Q: What does rVV10 give for 1T-tantalum(IV) sulfide (+3.6% uniaxial strain along [11-20], other dimensions held) (remark: without LO-TO splitting)?
A: The ω_max(Γ) is 351 cm⁻¹.
In experiments on unstrained TaS2 (2H, P63/mmc), the highest zone-centre phonon is 400 cm⁻¹ (Raman spectroscopy).

Task: estimate the r2SCAN+D3(BJ) result for AlTe [R-3m] (started as R-3m) (remark: without LO-TO splitting).
Answer: ω_max(Γ) 445 cm⁻¹

Q: What does GGA-PBEsol give for AuCuAl2Se4 (gold copper aluminum selenide) [No. 82] (+2.25% shear strain between [100] and [001]) (remark: without LO-TO splitting)?
A: The ω_max(Γ) is 360 cm⁻¹.

Task: estimate the r²SCAN result for Al4C2SSe [I-4] (+3.6% shear strain between [100] and [001]) (remark: without LO-TO splitting).
Answer: ω_max(Γ) 763 cm⁻¹

Task: estimate the GGA-PBEsol result for HfZrCB [No. 123] (remark: without LO-TO splitting).
Answer: ω_max(Γ) 588 cm⁻¹

Task: estimate the PET-MAD-S 1.6 (machine-learned potential) result for dipotassium oxide [No. 62] (remark: without LO-TO splitting).
Answer: ω_max(Γ) 324 cm⁻¹

Q: What does PET-OMAD-S (machine-learned potential) give for Hf4RhIn intermetallic [No. 123] (+2.4% biaxial strain in the (001) plane) (remark: without LO-TO splitting)?
A: The ω_max(Γ) is 162 cm⁻¹.

Task: estimate the r²SCAN result for C49 titanium disilicide [No. 63] (-2% biaxial strain in the (100) plane) (remark: without LO-TO splitting).
Answer: ω_max(Γ) 489 cm⁻¹

Task: estimate the MACE-MPA-0 (machine-learned potential) result for tin(IV) selenide [No. 205] (remark: without LO-TO splitting).
Answer: ω_max(Γ) 237 cm⁻¹

Q: What does MACE-MPA-0 (machine-learned potential) give for BaBe2Sb2 (barium beryllium antimonide) [No. 139] (remark: without LO-TO splitting)?
A: The ω_max(Γ) is 439 cm⁻¹.

Task: estimate the r²SCAN result for Ba3Zr2PbO9 (barium zirconium lead oxide) [No. 164] (-1.5% biaxial strain in the (0001) plane) (remark: without LO-TO splitting).
Answer: ω_max(Γ) 797 cm⁻¹

Task: estimate the r²SCAN result for cadmium(II) oxide [No. 225] (-1.6% biaxial strain in the (001) plane) (remark: without LO-TO splitting).
Answer: ω_max(Γ) 307 cm⁻¹
Experimentally, unstrained CdO (rocksalt, Fm-3m) has a highest zone-centre phonon of 262 cm⁻¹ (infrared measurements).

Q: What does PET-OMat-S (machine-learned potential) give for InAl2B2As5 [No. 160] (remark: without LO-TO splitting)?
A: The ω_max(Γ) is 613 cm⁻¹.

Task: estimate the PET-OMAD-S (machine-learned potential) result for WPd3 intermetallic [No. 139] (-1% uniaxial strain along [110]) (remark: without LO-TO splitting).
Answer: ω_max(Γ) 227 cm⁻¹

Q: What does r²SCAN give for W2Ta2Si7Ge [No. 107] (remark: without LO-TO splitting)?
A: The ω_max(Γ) is 410 cm⁻¹.

Q: What does GGA-PBEsol give for Rh7Ga intermetallic [No. 225] (+0.8% uniaxial strain along [001]) (remark: without LO-TO splitting)?
A: The ω_max(Γ) is 269 cm⁻¹.